DFT results

compound, space group, case, method, remark, calculated bandgap energy [eV], observed
monoclinic Sb₂SeSTe, P2/m, "two-dimensional (2D) nanosheet, 3 layers thick", DFT-LDA, -, 0.46, -
monoclinic Ga₂In₂S₃Te, Cm, "two-dimensional (2D) nanosheet, 2 layers thick", HSE06@PBE, -, 1.74, -
β-trisilicon tetranitride(0001), -, 7.3 Å thick film, hybrid DFT (HSE06), -, 3.13, bulk Si3N4 (amorphous): band gap 5.0 eV (approximate value)
monoclinic HfGeN₂O(010), Cc, 9.3 Å thick film, TPSS, -, 1.83, -
rhombohedral Al₂Fe₄NbTa(112̄0), R3̄m, 8.4 Å thick film, DFT (PBE), doubtful, 0.00, -
InGaAlAs3, Imm2, -, HSE06@PBE, -, 1.19, -
zinc-blende germanium carbide, -, -, DFT-LDA, -, 1.74, -
In2TeS, -, sheet, HSE06@PBE, -, 2.29, -
rock-salt strontium monosulfide, -, -, hybrid DFT (HSE06), -, 3.47, band gap 4.1 eV (298 K)
orthorhombic InB₂AlP₄, Amm2, -, PBEsol0, -, 1.76, -
scotlandite (lead sulphite), -, "(010) face, 5.4 Å thick film", DFT (r2SCAN), -, 3.79, -
tetragonal NbTaMgO₆(100), P4̄2₁m, 9.5 Å thick film, WC, -, 2.75, -
tetragonal silver indium ditelluride (AgInTe₂), I4̄2d, "(110) face, 6.8 Å thick film", HSE06@PBE, -, 1.63, bulk AgInTe2 (I-42d): band gap 0.96 eV
monoclinic Nb₄As₃P, C2, -, HSEsol, -, 0.00, -
corundum-type In2O3, R-3c, "(0001) surface, 12.1 Å film", HSE06@PBE, -, 2.68, "bulk In2O3 (corundum type, R-3c): band gap 3.0 eV (approximate)"
orthorhombic AuPd₂(001), Cmcm, 9.9 Å thick film, WC, -, 0.00, -
hcp zinc metal(0001), P6₃/mmc, 20.9 Å thick film, DFT (PBE), -, 0.00, "bulk Zn (P63/mmc): band gap 0 eV (a metal, no gap)"
In2TeSe, P3m1, "sheet, 2 layers", r2SCAN+D3(BJ), -, 1.20, -
TiGeO4, Pmn21, "(100) surface, 4.4 Å film", HSEsol, -, 2.50, -
rhombohedral AlInO₃(112̄0), R3c, 7.7 Å thick film, vdW-DF-cx, -, 1.78, -
tetragonal NbTi₄N₅, I4/m, -, DFT (PBE), -, 0.00, -
GaSb, I-4m2, "(100) surface, 10.9 Å film", DFT (PBE), -, 0.00, "bulk GaSb (zincblende, F-43m): band gap 0.75 eV (300 K)"
monoclinic GaAl₂In₃N₆, Cm, -, PBE+D3(BJ), -, 0.97, -
Pt₃Se₂S₄, -, two-dimensional (2D) nanosheet, DFT (PBE), -, 1.60, -